First-principles data

In₂PtAg [P4/mmm]
functional: optB88-vdW
calculated band gap: 0.00 eV

SrAg₂GeS₂Se₂ [C2]
functional: TASK
calculated band gap: 1.10 eV

Sn₂GeSi₅ [P4̄2m]
functional: HISS
calculated band gap: 1.08 eV

rocksalt yttrium mononitride, +2.4% shear strain between [001] and [110]
functional: HSE06 hybrid DFT
calculated band gap: 1.02 eV
experiment: unstrained YN (Fm-3m): band gap 1.5 eV

NiSi2 [Fm-3m], +4.5% shear strain between [110] and [001]
functional: DFT (PBEsol)
calculated band gap: 0.00 eV

Cs₂SrZn₂Se₃S [Cm]
functional: GW (G0W0@r2SCAN)
calculated band gap: 3.38 eV

PtNi₃ [R3̄m], +4.5% shear strain between [1-100] and [0001]
functional: PBEsol+DMFT
calculated band gap: 0.00 eV

Ba₂SrH₃O₃Br₃ [R3], -1% uniaxial strain along [11-20]
functional: HSE06 hybrid DFT
calculated band gap: 5.53 eV

lonsdaleite elemental silicon, +1% uniaxial strain along [0001], other dimensions held
functional: HSE12
calculated band gap: 1.28 eV
experiment: unstrained Si (4-layer polytype, P63/mmc): band gap 1.2 eV (optical transmission)

ScIr₂Al₃ [P6/mmm]
functional: DFT-LDA
calculated band gap: 0.00 eV

MnPSe [Pmn21]
functional: HISS
calculated band gap: 0.89 eV

Y₆MoO₁₂ [R3̄]
functional: DFT-LDA
calculated band gap: 2.30 eV